DFT results

K2CuBeCl6 (#11) by r2SCAN+rVV10 => mean atomic volume 24.7 A^3/atom
Ni3GeP2 (#36) by r²SCAN => mean atomic volume 12.7 A^3/atom
Mg5Au5Sn7 (P3m1) by r²SCAN => mean atomic volume 23.9 A^3/atom
RbNaIn2Te4 (#97) by r²SCAN => mean atomic volume 34.9 A^3/atom
TiVO4 (P2/c) by r2SCAN+U => mean atomic volume 10.0 A^3/atom
Mn4Bi3As (#187) by r²SCAN => mean atomic volume 22.7 A^3/atom
rhombohedral chromic iodide by r2SCAN+rVV10 => mean atomic volume 34.1 A^3/atom
CaZrCoSi (#129) by r²SCAN => mean atomic volume 22.1 A^3/atom
Sc3Si (Pm-3m) by GGA-PBE => mean atomic volume 20.1 A^3/atom
ReIr (#51) by r²SCAN => mean atomic volume 14.3 A^3/atom
RhSn (#221) by r²SCAN => mean atomic volume 16.9 A^3/atom [lab value: RhSn (P213): volume 16.90 Å³/atom (diffraction)]
Ba2AgSb (#225) by r2SCAN+rVV10 => mean atomic volume 35.2 A^3/atom
dirubidium trisulfide (#36) by GGA-PBE => mean atomic volume 32.2 A^3/atom [lab value: volume 30.28 Å³/atom (diffraction)]
LiLaO2 (#129) by r²SCAN => mean atomic volume 13.1 A^3/atom
TlCr2F7 (C2/m) by r2SCAN+rVV10 => mean atomic volume 14.6 A^3/atom
Gd2ONH (P3m1) by r²SCAN => mean atomic volume 13.8 A^3/atom
Ba3FeOsO7 (#8) by r2SCAN+U => mean atomic volume 17.6 A^3/atom
ThUF9 (P422) by r2SCAN+U => mean atomic volume 12.6 A^3/atom
CsPaSe3 (#221) by r²SCAN => mean atomic volume 33.7 A^3/atom
AgMoO2F4 (#10) by r2SCAN+U => mean atomic volume 16.7 A^3/atom
EuIrIn4 (Cmcm) by r²SCAN => mean atomic volume 23.7 A^3/atom [lab value: volume 23.69 Å³/atom (293 K, diffraction)]
Rb2MgBeF6 (#225) by r²SCAN => mean atomic volume 12.1 A^3/atom
SnGe4Te5 (#11) by r2SCAN+rVV10 => mean atomic volume 28.2 A^3/atom
potassium iodide (#194), spin-restricted by r²SCAN => mean atomic volume 44.7 A^3/atom [lab value: KI (Fm-3m): volume 43.78 Å³/atom (diffraction)]
ZnMnO2 (#156) by r2SCAN+U => mean atomic volume 12.6 A^3/atom
sodium hexafluorobismuthate (#148) by r²SCAN => mean atomic volume 15.7 A^3/atom [lab value: volume 16.36 Å³/atom (diffraction)]
TlAuCl2 (#205), spin-restricted by r²SCAN => mean atomic volume 30.9 A^3/atom
RbAg2AsO4 (#121) by HSE => mean atomic volume 16.4 A^3/atom
Cs2LiIr(CN)6 (#225) by r2SCAN+rVV10 => mean atomic volume 18.8 A^3/atom [lab value: volume 19.25 Å³/atom (diffraction)]
RbBiW2O8 (C2/c) by r2SCANh => mean atomic volume 13.9 A^3/atom
Cr3SCl7 (P3m1) by r2SCAN+rVV10 => mean atomic volume 21.3 A^3/atom
EuTa3Se6 (#182) by r²SCAN => mean atomic volume 24.2 A^3/atom